Calculations on the point defect Ge$_{\mathrm{Ga}}$ (site 2 of 5) in As$_6$Ga$_5$In (space group #156) (1/20 substitution) with PET-OMat-S+D3(BJ) (machine-learned potential) yield a substitution energy of 0.97 eV.

With PBEsol, we obtain for the Sb$_2$SeSn$_2$Te$_4$ (0 1 0) surface (space group #8) (slab thickness = 6.1 Å) a surface energy of 0.17 J/m2.

Calculations on CoFe$_2$Pd (space group #63) with EAM (force field) yield a volume of 12.2 Å³/atom.

Calculations on Mn substituting for Zn (site 1 of 2) in MgZn3O4 (space group Amm2) (1 in 12) with PBE yield a net spin moment of the cell of 5.001 μB and a largest spin moment on one atom of 4.333 μB.

Calculations on the (001) surface of Ta2TiC3 (space group Immm) (4.7 Å film) with PBEsol (remark: doubtful: it includes the strain energy of another functional's geometry) yield a surface energy of 4.34 J/m2.

With r2SCAN, we obtain for the (100) surface of YPtGa3 (space group I-4m2) (4.1 Å film) a work function of 4.21 eV.

Calculations on a neutral S vacancy (site 5 of 6) in WMo3S6Se2 (space group Cm) (24-atom cell, from the pure elements) with MACE-MPA-0 (machine-learned potential) (remark: doubtful: it includes the strain energy of another functional's geometry) yield a formation energy of 2.39 eV.

Calculations on a free-standing 2D crystal of orthorhombic germanium(II) sulfide (layer count 4) with rev-vdW-DF2 (remark: doubtful) yield a mean electron effective mass of 1.64 m_e.

Calculations on the (100) surface of AuSn2 (space group Pbca) (3.5 Å film) with r2SCAN yield a work function of 4.52 eV.

Calculations on the (100) surface of InBi (space group P4/nmm) (12.4 Å film) with PW91 yield a work function of 4.01 eV.

With LDA, we obtain for the hexagonal close-packed zinc metal (0001) surface (slab thickness = 10.2 Å) a theoretical band gap of 0.00 eV. In experiments on bulk Zn (P63/mmc), the band gap is 0 eV (a metal, no gap).

With LDA, we obtain for the ordered Ga$_{0.2}$Al$_{0.8}$P$_{0.8}$As$_{0.2}$ (0 1 0) surface (space group #8) (slab thickness = 3.9 Å) an electron affinity of 3.99 eV.

With PBEsol, we obtain for the (001) surface of GeTi2O6 (space group C2) (11.9 Å film) an electron affinity of 3.64 eV.

With PBEsol, we obtain for a (111) film of Zr (about 10 Å thick, with Ti for the outermost Zr) a mean distance to the nearest neighbour of 2.881 Å, a height between the outermost atoms of 7.119 Å and a distance from a replaced site to the nearest atom of the rest of the film of 2.881 Å.

Calculations on the (0001) surface of α-Ti (space group P63/mmc) (11.5 Å film) with PBE yield a surface energy of 1.96 J/m2. Experimentally, Ti (P63/mmc) has a mean surface energy of 1.7 J/m².

Calculations on the ordered Hf$_{0.5}$Ti$_{0.5}$Si$_2$ (0 1 0) surface (space group #38) (slab thickness = 3.6 Å) with r2SCAN (remark: doubtful: it includes the strain energy of another functional's geometry) yield a surface energy of 2.09 J/m2.

With PBEsol, we obtain for zinc-blende magnesium selenide a volume of 26.2 Å³/atom.

Calculations on Mg2CdZn3Se6 (space group P31m) with LDA yield a mean electronic relative permittivity of 6.508.

Calculations on the NiAs-type manganese monoantimonide (11$\bar{2}$0) surface (space group #194) (slab thickness = 8.2 Å) with PBE yield a density of states within about 0.4 eV of the Fermi level of 0.660 states/eV per atom, a spin polarisation near the Fermi level of -12.01 % and a largest spin moment on one atom of 3.488 μB.

With PBEsol, we obtain for the Co$_3$Mn (1 1 1) surface (space group #221) (slab thickness = 5.9 Å) (remark: doubtful) a work function of 5.27 eV.

Calculations on the half-Heusler AsLiMg (1 1 0) surface (slab thickness = 11.0 Å) with LDA yield a theoretical band gap of 1.30 eV.

With PW91, we obtain for the O$_4$RuW (1 0 0) surface (space group #65) (slab thickness = 6.8 Å) a work function of 5.75 eV.

Calculations on the point defect V$_{\mathrm{As}}$[0] in As$_2$O$_9$Si$_3$ (space group #176) (28-atom supercell, elemental reference states) with MACE-MPA-0+D3(BJ) (machine-learned potential) yield a formation energy of 7.84 eV.

Calculations on MoSSe$_4$Te$_3$TiW$_2$ (space group #6) with LDA (remark: doubtful: it includes the strain energy of another functional's geometry) yield a formation energy of -0.58 eV/atom.